Calculated properties

## PdAuAg6 (P4/mmm, no. 123), biaxially strained by -2.4% in the (001) plane, cell otherwise fixed
WC results
calculated band gap: 0.00 eV

## rock-salt InN (Fm-3m)
LAK results
volume per atom: 13.0 Å³/atom
observed: InN (P63mc): volume = 15.39 Å³/atom (diffraction)

## Cs3Sb (Fm-3m), at 2 GPa
PBE results
refractive index difference n_e − n_o: 0.000

## CoNiO4, sheet
PW91 results
density of electronic states g(E) within roughly 0.2 eV on either side of the Fermi level: 0.412 states/eV per atom
spin polarization near the Fermi level: -94.71 %
max. atomic spin moment m_s: 0.748 Bohr magnetons

## InBN2 (Pmmn, no. 59)
HSE06@PBE results
calculated band gap: 1.72 eV

## ScGaO3 (R3c, no. 161), in the ScInO3 lattice
RPBE results
calculated band gap: 2.71 eV

## La3NbO7 (Cmcm, no. 63), ε_[100] = -1.5%, uniaxial
PBE results
lattice constant a: 11.02 angstrom
b-axis length: 7.673 angstrom
cell parameter along the c axis: 7.865 angstrom
crystal density: 6.206 g cm⁻³
average nearest-neighbor distance ⟨d_NN⟩: 2.166 angstrom
minimum first-shell coordination distance d_min of La: 2.341 angstrom
observed: La3NbO7 (Cmcm): a = 11.176, b = 7.639, c = 7.761 Å (polycrystal, X-ray diffraction, on the paper's own axes)

## cubic double perovskite Ba2BiSbO6
HSE06@PBE results
calculated band gap: 2.70 eV

## LiBaH3 (Pm-3m)
r²SCAN results
heat of formation: -0.63 eV/atom

## Mn2IrCoGe2 (P-6m2, no. 187)
AM05 results
volume per atom: 12.9 Å³/atom

## Ag2PdSn (Pm, no. 6)
PBE results
density of electronic states g(E) within roughly 0.2 eV on either side of the Fermi level: 0.377 states/eV per atom

## SiCl3 (C2/m, no. 12)
rev-vdW-DF2 results
minimum optical phonon frequency ω_min at the Γ point (imaginary modes negative): 26.97 cm^-1

## InSe (Pnnm, no. 58)
WC results
remark: doubtful
calculated band gap: 0.37 eV
observed: InSe (phase not stated): band gap = 1.2 eV (approximate)

## Zr2VRu3Si3 (Amm2, no. 38), ε_[100] = -1.5%, uniaxial
PBEsol results
remark: doubtful
magnetic moment: 0.07 μB/atom

## fcc Co, ε_[110] = -1.5%, uniaxial
PW91 results
density of electronic states g(E) within roughly 0.2 eV on either side of the Fermi level: 1.124 states/eV per atom
avg. Fermi velocity v_F: 3.785 10⁵ m/s
spin polarization near the Fermi level: -73.45 %
max. atomic spin moment m_s: 1.667 Bohr magnetons
observed: Co (cubic close-packed (fcc), nanocrystalline, Fm-3m): ordered moment = 1.8 μB (film, 21.6 nm, for Co, 300 K, SQUID magnetometry)

## Cd3InAlO6 (R3m, no. 160)
PBEsol results
heat of formation: -1.59 eV/atom

## Bi3AsSe6, sheet
PBE0@PBE results
remark: doubtful
electron affinity χ: 4.73 eV

## GeTiO3 (Pm-3m, no. 221)
PBEsol results
heat of formation: -2.05 eV/atom

## YSbGa4Al2N8 (I-4m2, no. 119)
rSCAN results
calculated band gap: 0.00 eV

## cubic CsPbBr3 (Pm-3m, no. 221), ε_[111] = -2.4%, uniaxial
PBEsol results
volume per atom: 40.5 Å³/atom
observed: unstrained CsPbBr3 (Pm-3m): volume = 40.45 Å³/atom (diffraction)

## GeSnO2 (P4mm, no. 99)
vdW-DF-cx results
Voigt–Reuss–Hill shear modulus: 22.57 GPa
modulus of elasticity (Hill average): 57.61 GPa
elastic modulus C11: 99.17 GPa
elastic modulus C12: 94.78 GPa
elastic modulus C13: 12.89 GPa

## 3C-SiC (F-43m, no. 216)
HSE06 results
calculated E_g (direct): 5.682 eV
observed: smallest direct gap = 6.0 eV (3C, 298 K)

## ScBiFe2O6 (R3, no. 146), FM spin arrangement
MS2 results
magnetic moment: 0.20 μB/atom

## PbSe, sheet
PBE results
electron band mass: 0.12 m₀